DFT results

Crystal  Symmetry  Theory  Calculated bandgap [eV]  lab value
Li2WO4  C2/m  r2SCANh  3.42  Li2WO4 (R-3): optical gap = 4.1 eV (direct-transition Tauc fit, Kubelka-Munk Tauc plot)
CdZnSiAs2S  Cmc2_1  HSEsol  0.83  -
K3As7  Cmc2_1  HSE06  1.81  -
Sr15LaBi12Br4  I4/mmm  r2SCAN+rVV10  0.00  -
Cs3KSnO4  P2_1/c  r2SCAN  3.13  -
WSeS (tungsten sulfide selenide)  P-6m2  HSE06  1.18  WSeS (P3m1): optical gap = 1.89 eV (film, 1 layer, 4 K, reflectance contrast and photoluminescence)
CaLaCrO4F3  Cc  HSE06  4.24  -
Ra4ZrTi2SnO12  R-3m  HSE06  4.26  -
Sr2AgCd2V3O12  I4_1/acd  HSE06  4.01  -
LiAlO2 (lithium aluminium oxide)  R-3m  r2SCAN  4.58  -
KNaLiAs  P2_1/m  HSE06  1.01  -
cubic GeTe  Fm-3m  HSEsol  0.33  GeTe (distorted rock salt, R3m): band gap = 0.6 eV